Computed values

monoclinic Cs3(OH)3·2H2O (Cm, monoclinic)
functional: HSE06
theoretical band-gap energy: 5.82 eV

ZnIn2Te4 (I-4)
functional: HSE06
theoretical band-gap energy: 1.71 eV
experiment: band gap = 1.4 eV (indirect, photoconductivity)

tetragonal CsLi2I3 (P-4m2, tetragonal)
functional: HSE06
theoretical band-gap energy: 5.05 eV

rhombohedral Ag2TeBr6 (R-3, rhombohedral)
functional: HSE06
theoretical band-gap energy: 2.92 eV

monoclinic NaSr3TaAs4 (C2, monoclinic)
functional: PBE
theoretical band-gap energy: 1.05 eV

tetragonal PdPtI4 (P42/m, tetragonal)
functional: optB86b-vdW
theoretical band-gap energy: 0.29 eV

monoclinic Tl2TeI6 (P21/c, monoclinic)
functional: HSE06
theoretical band-gap energy: 2.06 eV
experiment: optical gap = 1.47 eV (optical)

RbPb2ClF4 (P4/mmm)
functional: an optimally tuned hybrid with spin-orbit coupling
theoretical band-gap energy: 4.93 eV

Ba2PdTiO5 (Pmm2)
functional: HSE06
theoretical band-gap energy: 1.49 eV

MgBeC4 (P42/nnm)
functional: HSE06
theoretical band-gap energy: 4.74 eV

tetragonal SmBi2O4Cl (P4/mmm, tetragonal)
functional: r2SCAN+rVV10
remark: 4f levels left out
theoretical band-gap energy: 1.70 eV

LiBaI2Br (Cmcm)
functional: HSE06
theoretical band-gap energy: 4.34 eV